Q: What does DFT (PBEsol) give for Sc2InHf2N5 (R-3m)?
A: The calculated E_gap is 0.44 eV.

Task: estimate the PBE0@PBE result for SbTaF8 (P2/m).
Answer: calculated E_gap 4.65 eV

Task: estimate the PBE+SOC result for TaPtSi2 (P4/mmm).
Answer: calculated E_gap 0.00 eV

Task: estimate the HSE06@PBE result for Ba3HfSn2O9 (P4/mmm).
Answer: calculated E_gap 3.26 eV

Task: estimate the hybrid DFT (HSE06) result for LuInGa2O6 (Cm).
Answer: calculated E_gap 3.49 eV

Task: estimate the WC result for Cu2AlGaO4 (P-3m1).
Answer: calculated E_gap 1.35 eV
In experiments on CuAl0.5Ga0.5O2 (alloy, R-3m), the band gap is 2.84 eV (optical absorption).

Task: estimate the DFT (r2SCAN) result for KO4I (I41/a).
Answer: calculated E_gap 3.13 eV

Q: What does HSE06@PBE give for CdZnSSe (P3m1) (-2.4% uniaxial strain along [0001], other dimensions held)?
A: The calculated E_gap is 1.68 eV.
Experiment gives Cd0.5Zn0.5S0.5Se0.5 (wurtzite, P63mc) a band gap of 2.45 eV (film, 300 K, optical transmission).

Task: estimate the DFT-LDA result for TaNbN (Cm) (+1.6% biaxial strain in the (001) plane).
Answer: calculated E_gap 0.00 eV

Task: estimate the PW91 result for Mg3Cd5O8 (Pm) (lattice parameters set to Mg3Zn5O8 values).
Answer: calculated E_gap 0.60 eV

Task: estimate the hybrid DFT (HSE06) result for Ga3AlAs2Bi2 (Cm) (remark: doubtful: the step to a band edge, which was taken from another method's bands, may not hold here).
Answer: calculated E_gap 0.00 eV

Task: estimate the PBE+D3(BJ) result for InGa3Se2S2 (P3m1).
Answer: calculated E_gap 0.94 eV

Task: estimate the LAK result for CoTe (P63/mmc) (on the lattice of CrTe).
Answer: calculated E_gap 0.00 eV

Task: estimate the rev-vdW-DF2 result for AlCNi3 (Pm-3m) (+4.5% strain applied along the [110] axis).
Answer: calculated E_gap 0.00 eV

Task: estimate the PBE0@PBE result for KLaZr2O6 (I-42m).
Answer: calculated E_gap 6.44 eV

Q: What does DFT (PBE) give for Li3Br2I (I4/mmm)?
A: The calculated E_gap is 4.43 eV.

Task: estimate the GW (G0W0@PBE) result for arsenopyrite (FeAsS).
Answer: calculated E_gap 0.92 eV
In experiments on it, the band gap is 0.78 eV.

Q: What does DFT (PBEsol) give for Co2NiAg (R3m)?
A: The calculated E_gap is 0.00 eV.

Task: estimate the DFT (r2SCAN) result for KBiPb2O6 (I-42m).
Answer: calculated E_gap 1.19 eV

Q: What does HSE06@PBE give for GaAl7N8 (P3m1)?
A: The calculated E_gap is 4.89 eV.

Q: What does SCAN give for Fe6PtNi (P4/mmm)?
A: The calculated E_gap is 0.00 eV.

Task: estimate the r²SCAN0 result for Ge5SnN8 (Pm).
Answer: calculated E_gap 3.75 eV

Task: estimate the revPBE result for CsCl-type LaHg (Pm-3m).
Answer: calculated E_gap 0.00 eV

Q: What does rev-vdW-DF2 give for tetradymite-type Sb2SeTe2 (R-3m) ((0001) biaxial strain, ε = +1.6%)?
A: The calculated E_gap is 0.00 eV.
When unstrained Sb2SeTe2 (R-3m) is measured, the band gap is 0.34 eV (296 K, optical transmission).